Task: estimate the r²SCAN0 result for Sr3Ga2O6 (I4/mmm).
Answer: magnetic moment per atom 0.0 μB/atom

Task: estimate the r²SCANh result for ScInS3 (I4_1/amd).
Answer: magnetic moment per atom 0.0 μB/atom

Q: What does r²SCAN+rVV10 give for ScSbTe3 (103) (Pnma)?
A: The surface energy γ is 0.3 J m⁻².

Q: What does r²SCAN+U give for Bi3FeO7 (P2_1)?
A: The magnetic moment per atom is 0.0 μB/atom.

Q: What does r²SCAN give for NaP5 (Pnma)?
A: The magnetic moment per atom is 0.0 μB/atom.

Task: estimate the r²SCAN result for ordered Hg0.25Zn0.75Te (230) (Pmn2_1).
Answer: surface energy γ 0.2 J m⁻²

Task: estimate the r²SCAN result for Sm4Cd3 (I4/mmm).
Answer: mass density 7.83 g/cm3, formation energy ΔEcp relative to the most competing phases 10 meV/atom and density of states at the Fermi level 0.94 per eV per atom

Q: What does r²SCAN give for the (11-20) surface of C14 TiZn2 (P63/mmc)?
A: The surface energy γ is 1.8 J m⁻².

Task: estimate the r²SCAN result for TaFeB3 (111) (Cmcm).
Answer: surface energy γ 2.3 J m⁻²

Q: What does HSE06 give for Zn3MnS4 (I-42m)?
A: The calculated minimum direct band gap is 3.28 eV.

Task: estimate the r²SCAN result for Y6Ir5 (001) (Immm).
Answer: vacuum work function 2.9 eV

Task: estimate the r²SCAN result for Y2Pd12Ge7 (3-2-11) (P-3).
Answer: vacuum work function 4.5 eV

Task: estimate the a learned potential, quasi-harmonic to first order, on a structure that the potential relaxed and DFT didn't result for Hf3GeO8 (I-42m).
Answer: coefficient of linear thermal expansion parallel to c at room temperature (machine learning force field) 8.3 ppm/K

Task: estimate the r²SCAN result for CrTiSe4 (P2/m).
Answer: mass density 5.22 g/cm3, formation energy ΔEcp relative to the most competing phases 30 meV/atom, cohesive energy per atom 4.01 eV/atom and density of states at the Fermi level 0.39 per eV per atom

Task: estimate the r²SCAN+rVV10 result for ordered Cd0.8Zn0.2S (R3m).
Answer: shear modulus 18 GPa and modulus of elasticity 49 GPa

Q: What does r²SCAN give for Fe13Si2 (P-1)?
A: The formation energy per atom is -0.1 eV/atom.

Task: estimate the the RPA on formation and cohesion (on r²SCAN's orbitals) result for Ta2WRu (Fm-3m).
Answer: cohesive energy E_coh from ACFDT-RPA 8.08 eV/atom and RPA formation energy -0.294 eV/atom

Q: What does the RPA on formation and cohesion (on r²SCAN's orbitals) give for CsRu2As2 (I4/mmm) (remark: from grey As)?
A: The RPA formation energy is -0.42 eV/atom.

Task: estimate the AFQMC on cohesion (against r²SCAN) result for CuGaGeS4 (I-4).
Answer: ΔE_coh (AFQMC − DFT) 0.08 eV/atom

Q: What does r²SCAN give for Ba3Rh (Immm)?
A: The shear modulus is 8 GPa and the modulus of elasticity is 20 GPa.

Task: estimate the a fit to the RPA's screening (on r²SCAN's bands) result for CaAl2O4 (P6322).
Answer: screening parameter 1.35 Å⁻¹

Task: estimate the r²SCAN+rVV10 result for C7H4OClF (101) (P2_1/c).
Answer: surface energy γ 0.2 J m⁻²

Q: What does r²SCAN+rVV10 give for Cu2MgSiTe3S (Cm)?
A: The cell volume per atom is 25 Å³ per atom.

Task: estimate the HSE06 result for NaCaP (F-43m).
Answer: calculated minimum direct band gap 2.77 eV

Q: What does r²SCAN give for Heusler Co2NbAl (Fm-3m)?
A: The maximum atomic magnetic moment μ_max is 1.20 μ_B, the saturation magnetic polarisation Js is 0.45 T, the absolute value of the spin polarization at EF is 100 % and the E(lowest non-FM order) − E(FM) is 125 meV per magnetic atom.
In the lab, it shows an ordered moment of 0.67 μB (for Co) and a saturation moment per atom of 0.3375 μB.

Task: estimate the optB86b-vdW result for Cu2Te3 (C2/m).
Answer: cell volume per atom 23 Å³ per atom

Task: estimate the r²SCAN result for Pt7InSi2 (116) (I4/mmm).
Answer: vacuum work function 5.2 eV

Task: estimate the r²SCAN result for ordered AgTe0.5S1.5 (Cc).
Answer: cell volume per atom 24 Å³ per atom
Experiment gives AgTe0.5S1.5 (Cc) a volume of 22.90 Å³/atom (diffraction).

Q: What does r²SCAN give for the (001) surface of Zr3NiO (Cmcm) (no spin)?
A: The vacuum work function is 3.1 eV.

Task: estimate the evGW0 result for Al5O6(BO3) (Cmc2_1).
Answer: calculated band gap Eg 8.7 eV

Task: estimate the r²SCAN+U result for hübnerite (MnWO4).
Answer: shear modulus 55 GPa and modulus of elasticity 145 GPa

Task: estimate the r²SCAN result for KAsO2 (Cc).
Answer: bulk modulus 27 GPa